DFT results

Task: estimate the DFT (PBEsol) result for H1 Mg1 Ra1 Sb1 (No. 156) (remark: without LO-TO splitting).
Answer: ω_max(Γ) 974 cm^-1

Q: What does hybrid DFT (HSE06) give for cubic antiperovskite Ca3GeO (No. 221) (+1.5% uniaxial strain along [001]) (remark: without LO-TO splitting)?
A: The ω_max(Γ) is 340 cm^-1.

Task: estimate the DFT (PBEsol) result for Ge1 I1 Na1 O6 (No. 149) (remark: without LO-TO splitting).
Answer: ω_max(Γ) 692 cm^-1

Task: estimate the PET-OMat-S (machine-learned potential) result for Cu3 Mg3 S4 Te2 (No. 156) (at 4 GPa) (remark: without LO-TO splitting).
Answer: ω_max(Γ) 420 cm^-1

Q: What does DFT (r2SCAN) give for Bi1 Ga1 Ge2 Te5 (No. 8) (remark: without LO-TO splitting)?
A: The ω_max(Γ) is 203 cm^-1.

Task: estimate the DFT (r2SCAN) result for Ba1 F1 Li1 S1 (No. 129) (remark: without LO-TO splitting).
Answer: ω_max(Γ) 441 cm^-1

Q: What does PET-MAD-S 1.6 (machine-learned potential) give for L10 VIr (remark: without LO-TO splitting)?
A: The ω_max(Γ) is 214 cm^-1.

Q: What does r2SCAN+D3(BJ) give for In2 S1 Se5 (No. 1) (+2% uniaxial strain along [001], other dimensions held) (remark: without LO-TO splitting)?
A: The ω_max(Γ) is 295 cm^-1.

Task: estimate the MACE-MPA-0 (machine-learned potential) result for akimotoite (magnesium metasilicate) (No. 148) (+6.75% shear strain between [11-20] and [0001]) (remark: without LO-TO splitting).
Answer: ω_max(Γ) 789 cm^-1
When unstrained MgSiO3 (R-3) is measured, the highest zone-centre phonon is 802 cm⁻¹ (powder, 293 K, Raman spectroscopy).

Q: What does DFT (r2SCAN) give for HgCd2ZnTe4 (I-4) (remark: without LO-TO splitting)?
A: The ω_max(Γ) is 168 cm^-1.

Q: What does DFT (PBEsol) give for Cu3 Rb1 S1 Se1 (No. 156) (on the lattice of CsCu3SSe) (remark: without LO-TO splitting)?
A: The ω_max(Γ) is 405 cm^-1.

Q: What does DFT (LDA) give for Al1 Mg1 Pb2 Y1 (No. 156) (remark: without LO-TO splitting)?
A: The ω_max(Γ) is 240 cm^-1.

Q: What does DFT (r2SCAN) give for NbAl (Fd-3m) (on the lattice of WAl) (remark: without LO-TO splitting)?
A: The ω_max(Γ) is 369 cm^-1.

Task: estimate the DFT (PBEsol) result for Sc2TiRu3Si3 (Amm2) (remark: without LO-TO splitting).
Answer: ω_max(Γ) 432 cm^-1

Q: What does MACE-MPA-0 (machine-learned potential) give for Ge2 Si1 Ti3 W3 (No. 189) (remark: without LO-TO splitting)?
A: The ω_max(Γ) is 490 cm^-1.

Q: What does HSE06+D3(BJ) give for Li1 Se8 (No. 12) (remark: without LO-TO splitting)?
A: The ω_max(Γ) is 386 cm^-1.

Q: What does DFT (r2SCAN) give for Au1 La1 O2 (No. 166) (remark: without LO-TO splitting)?
A: The ω_max(Γ) is 639 cm^-1.

Q: What does DFT (PBEsol) give for Ca2 Mg1 N1 P1 (No. 123) (remark: without LO-TO splitting)?
A: The ω_max(Γ) is 592 cm^-1.

Q: What does DFT (PBEsol) give for Cr1 Ge4 V3 Zr4 (No. 12) (at 15 GPa) (remark: without LO-TO splitting)?
A: The ω_max(Γ) is 356 cm^-1.

Q: What does PET-OMat-S (machine-learned potential) give for Li3Ga (Fm-3m) (-3.6% biaxial strain in the (110) plane, other dimensions held) (remark: without LO-TO splitting)?
A: The ω_max(Γ) is 428 cm^-1.

Task: estimate the PET-OMat-S (machine-learned potential) result for ZnLaScCd (F-43m) (remark: without LO-TO splitting).
Answer: ω_max(Γ) 137 cm^-1

Q: What does hybrid DFT (HSE06) give for Al1 B3 Ga1 N5 (No. 160) (remark: without LO-TO splitting)?
A: The ω_max(Γ) is 1258 cm^-1.

Task: estimate the AM05 result for BaPtF6 (barium hexafluoridoplatinate(IV)) (No. 166) (remark: without LO-TO splitting).
Answer: ω_max(Γ) 594 cm^-1

Q: What does DFT (r2SCAN) give for Al5 Ga1 P3 Sb3 (No. 25) (remark: without LO-TO splitting)?
A: The ω_max(Γ) is 424 cm^-1.